tetragonal Sr2Rh4NiP3 (space group No. 115) (+2% (100) biaxial strain) was studied in DFT (r2SCAN), where its net magnetic moment equals 0.09 μB per atom. Within WC, orthorhombic Cd2MnPN4 (space group No. 42) is found to have a net magnetic moment of 0.00 μB per atom. TbTe (space group Fm-3m) (-2% biaxial strain in the (110) plane) was studied in DFT (PBEsol) (remark: doubtful: the cells may be in different spin or electronic states, so their differences needn't come from the stated change), where its net magnetic moment equals 2.80 μB per atom. cubic ZrCoPtAl (space group No. 216) (in the unit cell of TiCoPtAl) was studied in DFT (PBEsol), where its net magnetic moment equals 0.18 μB per atom. Within vdW-DF2, orthorhombic Li4FeAs2 (space group No. 71) is found to have a net magnetic moment of 0.36 μB per atom. Ba3Ni2O6 (space group I4/mmm) (-0.8% biaxial strain in the (100) plane) was studied in DFT (PBEsol), where its net magnetic moment equals 0.15 μB per atom. Within GAM, Y2MnZrS6 (space group R3) (spins parallel) is found to have a net magnetic moment of 0.50 μB per atom. In the lab, unstrained Mn2CoGe (F-43m) shows a saturation moment per atom of 0.7475 μB (polycrystal, 5 K, SQUID). Within HSE12, tetragonal Mn2CoGe (space group No. 123) (+3% (001) biaxial strain) (remark: doubtful: it relaxed to a cell whose proportions differ from the given one's by over 8%) is found to have a net magnetic moment of 2.62 μB per atom. Within hybrid DFT (HSE06), trigonal Co2ScO6 (space group No. 162) is found to have a net magnetic moment of 0.33 μB per atom. Within DFT (PBEsol), hexagonal UIr3B2 (space group No. 191) ([0001] axis strained by +1.5%, remaining dimensions unchanged) is found to have a net magnetic moment of 0.31 μB per atom. tetragonal VMnAl2 (space group No. 123) (-3% (001) biaxial strain) was studied in hybrid DFT (HSE06), where its net magnetic moment equals 0.86 μB per atom. trigonal Mn2N (space group No. 162) (spin-parallel state) was studied in hybrid DFT (HSE06), where its net magnetic moment equals 1.88 μB per atom. wolframite-type NiMoO4 (↑↑↓ spin order) was studied in PBEsol+U, where its net magnetic moment equals 0.11 μB per atom. orthorhombic WCo5 (space group No. 38) (in the unit cell of WIr5) was studied in DFT (r2SCAN), where its net magnetic moment equals 1.49 μB per atom. tetragonal FeSnAl (space group No. 107) was studied in DFT-LDA, where its net magnetic moment equals 0.31 μB per atom. CdNi5 (space group Cmmm) was studied in optPBE-vdW, where its net magnetic moment equals 0.31 μB per atom. cubic Ba2Fe2O7 (space group No. 227) (in the unit cell of Ba2Ru2O7) was studied in DFT (PBEsol), where its net magnetic moment equals 0.58 μB per atom. Mn4Pt2LiCu (space group C222) was studied in DFT (r2SCAN), where its net magnetic moment equals 0.01 μB per atom. In the lab, MnFeCoNi (fcc, Fm-3m) shows a saturation moment per atom of 0.19 μB (as-cast, not at 0 K). MnFeCoNi (space group I-4m2) was studied in DFT-LDA, where its net magnetic moment equals 0.83 μB per atom. KVHFI2 (space group Pmmm) was studied in TASK, where its net magnetic moment equals 0.33 μB per atom. In the lab, CrSBr (orthorhombic layered van der Waals, Pmmn) shows a saturation moment per atom of 0.9167 μB (single crystal, in a saturating field, magnetization). monoclinic CrSBr (space group No. 12) was studied in HLE17, where its net magnetic moment equals 1.00 μB per atom. triclinic PbFe4As10O22 (space group No. 2) was studied in DFT (r2SCAN) (remark: not the ground state), where its net magnetic moment equals 0.54 μB per atom. cubic Fe7Co (space group No. 225) was studied in hybrid DFT (HSE06), where its net magnetic moment equals 2.92 μB per atom. orthorhombic VBr2I (space group No. 40) (AFM ↑↓↑↓) was studied in DFT-LDA, where its net magnetic moment equals 0.00 μB per atom.